Calculated properties

Calculations on AlAsS3Se [P1] with SevenNet-l3i5 (machine-learned potential) (remark: without LO-TO splitting) yield a highest phonon wavenumber at q = 0 (without LO–TO splitting) of 414 cm⁻¹.
With r2SCAN meta-GGA, we obtain for Cd2InPN4 [Pmn21] a directional harmonic mean hole mass ⟨1/m_h*⟩⁻¹ of 1.089 m₀.
With PET-OMAD-S (machine-learned potential), we obtain for Sn3Si5GeC3 [Cm] (+1.5% biaxial strain in the (001) plane) (remark: without LO-TO splitting) a highest phonon wavenumber at q = 0 (without LO–TO splitting) of 710 cm⁻¹.
Calculations on Zr2TiVN4 [P3m1] with HISS yield a calculated E_g of 0.00 eV.
With r2SCAN meta-GGA, we obtain for YPt3P [P4mm] (-3% biaxial strain in the (001) plane) a V/N of 16.7 A^3/atom.
With DFT (PBEsol), we obtain for Ge6STe5 [P-3m1] a K_0 of 57 GPa.
Calculations on ordered IrPTe0.75S0.25 [R3] with PET-OMat-S (machine-learned potential) yield a K_0 of 162 GPa.
With HSE06 hybrid DFT, we obtain for Mg2Pd2Sn [Immm] an E_f of -0.66 eV/atom.
Calculations on potassium tetrathiophosphate (K3PS4) [I-43m] with HSE06+BSE yield a ground-state direct-exciton binding energy of 1.007 eV and a refractive index at 589 nm including excitonic effects of 2.084.
Calculations on TiW2CN2 [Amm2] with DFT (PBEsol) yield a K_0 of 355 GPa.
With DFT-LDA, we obtain for zincblende aluminium arsenide [F-43m] (remark: without LO-TO splitting) a highest phonon wavenumber at q = 0 (without LO–TO splitting) of 360 cm⁻¹. Measurements on it find a highest zone-centre phonon of 363 cm⁻¹ (zinc blende, Raman).
Calculations on CsTlBr2 [R-3m] with HSE06+BSE yield a ground-state direct-exciton binding energy of 0.599 eV, a photon energy of the first optically allowed exciton resonance of 3.700 eV and a refractive index at 589 nm including excitonic effects of 2.092.
Calculations on ordered Hf0.5Zr0.5RuAs [P-4m2] with HSE06 hybrid DFT yield an E_f of -0.70 eV/atom.
Calculations on CoSi [Immm] with MACE-MPA-0 (machine-learned potential) (remark: without LO-TO splitting) yield a highest phonon wavenumber at q = 0 (without LO–TO splitting) of 420 cm⁻¹. In the lab, CoSi (B20 cubic, P213) shows a highest zone-centre phonon of 423.4 cm⁻¹ (single crystal, 40 K, inelastic neutron scattering).
With r2SCAN meta-GGA, we obtain for Sc4Zn3CdSn4 [Imm2] an a-axis lattice constant of 4.622 Å, a length of lattice vector b of 13.14 Å, a cell length c of 8.094 Å, a density ρ of 6.508 g/cm³ and a mean nearest-neighbour (NN) spacing of 2.799 Å.
With r2SCAN+D3(BJ), we obtain for AgAuBr2Cl2 [P-1] (-3% biaxial strain in the (001) plane) a min. optical phonon freq. at Γ (imag. as negative) of 26.79 cm⁻¹.
With r2SCAN+D3(BJ), we obtain for Li2H4O2BrI [Pmm2] (+1% uniaxial strain along [001], other dimensions held) (remark: without LO-TO splitting) a highest phonon wavenumber at q = 0 (without LO–TO splitting) of 3594 cm⁻¹.
Calculations on CsHg2InSe4 [I222] with DFT (PBEsol) yield a calculated smallest valence-to-conduction band gap at the same k-point of 1.419 eV.
Calculations on CaPdSiN [P4/nmm] with TPSS yield a V/N of 15.8 A^3/atom.
With PET-OMat-S (machine-learned potential), we obtain for Ca3La2 [R-3m] (at 2 GPa) a min. optical phonon freq. at Γ (imag. as negative) of 33.47 cm⁻¹.
With optPBE-vdW, we obtain for HfZr2Al [P4/mmm] a min. optical phonon freq. at Γ (imag. as negative) of 138.2 cm⁻¹.
With r2SCAN meta-GGA, we obtain for In4Ga2P3Sb3 [Pmm2] an a-axis lattice constant of 4.299 Å, a length of lattice vector b of 4.300 Å, a cell length c of 18.28 Å, a density ρ of 5.195 g/cm³ and a mean nearest-neighbour (NN) spacing of 2.600 Å.
Calculations on KLa2NbO6 [C2/m] with PBE0 yield a V/N of 15.7 A^3/atom.
Calculations on Nb5Pt [Cmmm] with DFT-LDA yield a mean density of states in a window of roughly ±0.2 eV centred on E_F of 0.789 states/eV per atom.